YBeB2 (space group Pbam); r2SCAN; cell volume per atom 12.9 Å³/atom
MoW₃S₄I₄ (space group #160); r2SCAN; cell volume per atom 23.8 Å³/atom
CsH₂AsO₄ (space group #43); r2SCAN+rVV10; cell volume per atom 15.5 Å³/atom; vs experiment: volume = 15.72 Å³/atom (diffraction)
silver tungsten fluoride AgWF₈ (space group #129); r2SCAN+U; cell volume per atom 22.4 Å³/atom
La-Pt-Al compound LaPt₂Al (space group #141); r2SCAN; cell volume per atom 20.6 Å³/atom
calcium magnesium zinc phosphide Ca₂Mg₃ZnP₄ (space group #6); r2SCANh; cell volume per atom 20.9 Å³/atom
Tl2MgPdF6 (space group I4/m); r2SCAN+rVV10; cell volume per atom 15.1 Å³/atom
half-Heusler BiPdY; r2SCAN+rVV10; cell volume per atom 24.6 Å³/atom